Compound  Symmetry  System  Theory  Remark  Result  measured
VSi  P213  -  r2SCAN+SOC  -  mean atomic volume 13.1 Å3/atom  -
orthorhombic Hg$_{4}$SSe$_{3}$  Amm2  -  DFT-r2SCAN  -  mean atomic volume 28.8 Å3/atom  -
triclinic MgY$_{2}$Zn$_{2}$Cd$_{2}$  P$\bar{1}$  P-1 order with 43% unlike pairs  WC  doubtful: it includes the strain energy of another functional's geometry  heat of formation -0.28 eV per atom  -
rhombohedral Hf$_{2}$BiAs  R$\bar{3}$m  -  PET-MAD-S 1.6 (machine-learned potential)  -  lowest zone-centre optic mode frequency (negative when imaginary) 93.44 cm⁻¹  -
rhombohedral Ca$_{2}$LaAg$_{2}$Al$_{7}$  R$\bar{3}$m  -  SevenNet-0 (machine-learned potential)  -  heat of formation -0.39 eV per atom  -
SrB2S4  R-3  +3% biaxial strain in the (0001) plane  DFT-HSE06  -  unit cell dimension a 8.925 Å; cell length c 21.73 Å; crystal density 2.367 g/cm^3; ⟨d$_{NN}$⟩ 1.993 Å; minimum first-shell distance around B 1.795 Å; longest B–X distance (X = first-shell neighbor) 1.815 Å  unstrained SrB2S4 (R-3): a = 8.605, c = 21.542 Å (diffraction)
Ir2VAl  Fm-3m  on the lattice of Mn2VAl  r2SCAN+SOC  -  near-Fermi-level density of states (DOS, window half-width ≈ 0.2 eV) 0.873 states/eV per atom; largest atomic spin magnetic moment 1.459 μ_B; maximum absolute m$_{orb}$ over all atomic sites 0.055 μ_B  -
rhombohedral Hf$_{2}$Mo$_{3}$  R$\bar{3}$m  -  DFT-r2SCAN  -  crystal density 12.17 g/cm^3; ⟨d$_{NN}$⟩ 2.751 Å; unit cell dimension a 4.599 Å; cell length c 14.41 Å; average distance from the Hf site to its 14 nearest neighbors 3.028 Å  -
FeSiAl  I4mm  -  DFT (LDA)  -  net spin moment 0.22 Bohr magnetons per atom  -
TaSi3CGe3  P3m1  -  SCAN+rVV10  -  heat of formation 0.21 eV per atom  -
tetragonal Ga$_{2}$Se$_{2}$Te  I4$_{1}$md  -1.5% biaxial strain in the (001) plane  r2SCAN+D3(BJ)  -  m$_{h}$* (harmonic average over directions) 0.464 m_0  -
In2Ge  Fm-3m  -  DFT-PBEsol  -  heat of formation 0.11 eV per atom  -
ZrPt2Se6  P-31m  -  MS-PBEl  doubtful: it includes the strain energy of another functional's geometry  heat of formation -0.62 eV per atom  -
rhombohedral LuNdO$_{2}$  R$\bar{3}$m  -  rMS-RPBEl  -  near-Fermi-level density of states (DOS, window half-width ≈ 0.2 eV) 0.573 states/eV per atom; average band velocity magnitude at E$_{F}$ 2.973 10⁵ m/s; spin polarisation near the Fermi level 53.80 %; largest atomic spin magnetic moment 3.149 μ_B  -
monoclinic V$_{2}$GaO$_{6}$  C2/m  -  WC  -  near-Fermi-level density of states (DOS, window half-width ≈ 0.2 eV) 0.417 states/eV per atom; spin polarisation near the Fermi level 88.41 %; largest atomic spin magnetic moment 0.370 μ_B  -
Ti2Ir4Ni2B  I4/mmm  -  DFT-r2SCAN  -  bulk modulus B 272 GPa  -
CaMn2O5  Pmmn  +3% uniaxial strain along [001], other dimensions held  DFT-HSE06  -  net spin moment 0.00 Bohr magnetons per atom  -
CaNb2Se6  C2/m  -  PBEsol0  -  theoretical band gap 1.75 eV  -
trigonal Pt$_{6}$FeIr  P$\bar{3}$m1  on the lattice of Rh6FeIr  DFT-PBEsol  -  theoretical band gap 0.00 eV  -
Fe6CoPt2Ru  P4mm  -  SevenNet-0 (machine-learned potential)  -  elastic constant C$_{44}$ 89.18 GPa; Poisson's ratio from the Hill-averaged bulk and shear moduli 0.369; aggregate compressional wave velocity V$_{P}$ 4.678 km/s; transverse sound velocity v$_{t}$ of the polycrystalline aggregate 2.134 km/s; Debye temperature from elastic constants 306.0 K  -
trigonal Mg$_{2}$SiO$_{4}$  P$\bar{3}$m1  -1.6% biaxial strain in the (0001) plane  PBEsol+D3(BJ)  -  conduction-band effective mass 0.40 m_0  -
cubic Ba$_{6}$ZrO$_{8}$  Fm$\bar{3}$m  -  WC  -  bulk modulus B 84 GPa  -
rhombohedral Sc$_{2}$Pd$_{4}$ZnIn  R$\bar{3}$m  +1.5% biaxial strain in the (11-20) plane  DFT-r2SCAN  -  unit cell dimension a 4.583 Å; cell length c 22.70 Å; crystal density 8.528 g/cm^3; ⟨d$_{NN}$⟩ 2.744 Å; minimum first-shell distance around Zn 2.730 Å; longest Zn–X distance (X = first-shell neighbor) 2.831 Å  -
oxammite (C$_{2}$H$_{10}$N$_{2}$O$_{5}$)  -  +1.6% biaxial strain in the (100) plane  rVV10  -  theoretical band gap 3.33 eV  -